Simulation summary

When GaNb₆Ti (Amm2) is calculated with PET-OMat-S (machine-learned potential) (remark: without LO-TO splitting), the highest-frequency Γ mode without LO–TO splitting is 236 cm^-1.
When Rh5Ni (P4/mmm) is calculated with r2SCAN (remark: without LO-TO splitting), the highest-frequency Γ mode without LO–TO splitting is 256 cm^-1.
When AuKSe₂ (P4/mbm) ((100) plane strained biaxially by -2%) is calculated with PBEsol (remark: without LO-TO splitting), the highest-frequency Γ mode without LO–TO splitting is 232 cm^-1. In the lab, unstrained AuKSe2 (P4/mbm) shows a highest zone-centre phonon of 231 cm⁻¹ (far-infrared absorption).
We ran r2SCAN on hafnium dioxide (Pmn2₁) (remark: without LO-TO splitting) and found that its highest-frequency Γ mode without LO–TO splitting is 691 cm^-1. When HfO2 (monoclinic, P21/c) is measured, the highest zone-centre phonon is 774 cm⁻¹ (highest Raman-active mode, Raman spectroscopy).
When aluminium tetraoxycarbide (Cmc2₁) ([001] axis strained by +2.25%, remaining dimensions unchanged) is calculated with HSE06 (remark: without LO-TO splitting), the highest-frequency Γ mode without LO–TO splitting is 901 cm^-1.
When ScNiCu (Imma) is calculated with PBEsol (remark: without LO-TO splitting), the highest-frequency Γ mode without LO–TO splitting is 330 cm^-1.
When Al4Ge (I4/m) is calculated with MACE-MPA-0 (machine-learned potential) (remark: without LO-TO splitting), the highest-frequency Γ mode without LO–TO splitting is 236 cm^-1.
We ran PET-MAD-S 1.6 (machine-learned potential) on IrTiTa₂ (Fm-3m) (remark: without LO-TO splitting) and found that its highest-frequency Γ mode without LO–TO splitting is 259 cm^-1.
We ran EAM (force field) on TiPt4Al (Cmmm) (on the lattice of TiCu4Al) (remark: without LO-TO splitting) and found that its highest-frequency Γ mode without LO–TO splitting is 307 cm^-1.
When Ag3PdNi (P2/m) is calculated with MACE-MPA-0 (machine-learned potential) (remark: without LO-TO splitting), the highest-frequency Γ mode without LO–TO splitting is 199 cm^-1.
When WGe (P2₁3) is calculated with r2SCAN (remark: without LO-TO splitting), the highest-frequency Γ mode without LO–TO splitting is 296 cm^-1.
When Al₃InP₃As (Pmm2) ((001) plane strained biaxially by -0.75%) is calculated with PBEsol (remark: without LO-TO splitting), the highest-frequency Γ mode without LO–TO splitting is 444 cm^-1.
We ran rVV10 on antimony(III) sulfide (P2₁/c) (remark: without LO-TO splitting) and found that its highest-frequency Γ mode without LO–TO splitting is 320 cm^-1.
We ran PBEsol on Sn₅Se₇ (C2/m) (remark: without LO-TO splitting) and found that its highest-frequency Γ mode without LO–TO splitting is 188 cm^-1.
We ran r2SCAN on B19 PtNb (remark: without LO-TO splitting) and found that its highest-frequency Γ mode without LO–TO splitting is 208 cm^-1.
When SnZnCu₂S₃Se (P1) is calculated with r2SCAN (remark: without LO-TO splitting), the highest-frequency Γ mode without LO–TO splitting is 333 cm^-1.